Simulation summary

TiTaC2 (space group R-3m), (11-20) surface, 9.3 Å film / GGA-PBE / vacuum work function 3.98 eV
orthorhombic TiMo2(0 1 0) surface (space group Fmmm, No. 69), thickness t = 6.9 Å / r²SCAN / vacuum work function 4.69 eV
orthorhombic Ni2GeSi(0 1 0) surface (space group Pmn21, No. 31), thickness t = 5.2 Å / LDA / vacuum work function 4.68 eV
trigonal TaNbC2(10-10) surface (space group P-3m1, No. 164), thickness t = 10.8 Å / r²SCAN+SOC / vacuum work function 4.59 eV
CrB-type calcium monosilicide(0 0 1) surface, thickness t = 13.5 Å / rVV10 / vacuum work function 3.44 eV
orthorhombic TaWO4(1 0 0) surface (space group Cmmm, No. 65), thickness t = 10.5 Å / GGA-PBE / vacuum work function 4.04 eV
orthorhombic TiGeSi(1 1 0) surface (space group F222, No. 22), thickness t = 6.4 Å / LDA / vacuum work function 4.75 eV
Ba2BiSb2 (space group Immm), (001) surface, 10.0 Å film / GGA-PBEsol / vacuum work function 1.51 eV
monoclinic TaSSe (space group P21/m, No. 11), 2D form, 3 monolayers / PBE+D3(BJ) / vacuum work function 4.89 eV
orthorhombic TiVSi4(0 1 0) surface (space group Amm2, No. 38), thickness t = 5.2 Å / GGA-PBEsol / vacuum work function 4.58 eV
orthorhombic ScNb2VB4(0 1 0) surface (space group Amm2, No. 38), thickness t = 8.3 Å / r²SCAN / vacuum work function 3.82 eV
niobium disulfide, neutral niobium vacancy (V_Nb) in a sheet, supercell size: 36 atoms / r²SCAN+SOC / vacuum work function 6.25 eV
D022 TiAl3 (space group I4/mmm), (100) surface, 7.6 Å film / GGA-PBE / vacuum work function 4.35 eV
orthorhombic Nb2AsP(0 1 0) surface (space group Imm2, No. 44), thickness t = 6.8 Å / RPBE / vacuum work function 4.48 eV
Ti, (11-20) film, about 9 Å thick, with Al for the outermost Ti / GGA-PBEsol / vacuum work function 4.10 eV
CoFe, (11-20) film, about 9 Å thick / GGA-PBE (remark: doubtful: a missing or small moment may come from starting with too little spin, or none) / vacuum work function 4.48 eV
rhombohedral CoSb2Te4 (space group R-3m, No. 166), 2D form, 2 monolayers / rev-vdW-DF2 / vacuum work function 4.22 eV
tungsten, (001) thin film, around 8 Å in thickness / RPBE / vacuum work function 4.18 eV
orthorhombic Ru2Ir(1 0 0) surface (space group Immm, No. 71), thickness t = 9.5 Å / r²SCAN / vacuum work function 4.63 eV
trigonal NaTiWO4 (space group P3m1, No. 156), 2D form, 2 monolayers / PBE+D3(BJ) (remark: doubtful) / vacuum work function 6.59 eV
TaMn2Al (space group Fm-3m), (110) surface, 8.4 Å film / GGA-PBEsol / vacuum work function 4.75 eV
Cu3Sn (space group P63/mmc), (10-10) surface, 9.7 Å film / GGA-PBEsol / vacuum work function 4.41 eV
FeB-type zirconium monosilicide(0 0 1) surface, thickness t = 10.6 Å / LDA / vacuum work function 4.10 eV
lanthanum, (0001) thin film, around 9 Å in thickness / LDA / vacuum work function 3.40 eV
monoclinic RuNiGe2(1 0 0) surface (space group P21, No. 4), thickness t = 4.8 Å / r²SCAN / vacuum work function 4.53 eV
MgMn2Ir (space group Ama2), (100) surface, 4.5 Å film / GGA-PBE (remark: not the ground state) / vacuum work function 4.05 eV
hexagonal Na2LiSbO4(11-20) surface (space group P-6m2, No. 187), thickness t = 5.4 Å / PBE+D3(BJ) / vacuum work function 4.18 eV
B2 nickel monoaluminide(1 1 0) surface, thickness t = 6.1 Å / RPBE / vacuum work function 4.64 eV; vs experimental value: work function = 4.8 eV (single crystal, (110) face)
hexagonal MoRu(11-20) surface (space group P-6m2, No. 187), thickness t = 12.3 Å / revPBE / vacuum work function 4.12 eV
TaIrSi (space group Pnma), (010) surface, 3.8 Å film / r²SCAN / vacuum work function 4.78 eV
Ca2CuO3 (space group Immm), (001) surface, 12.0 Å film / optB88-vdW / vacuum work function 2.86 eV
tetragonal TiTaRu2(1 1 0) surface (space group P4/mmm, No. 123), thickness t = 8.8 Å / GGA-PBE / vacuum work function 4.56 eV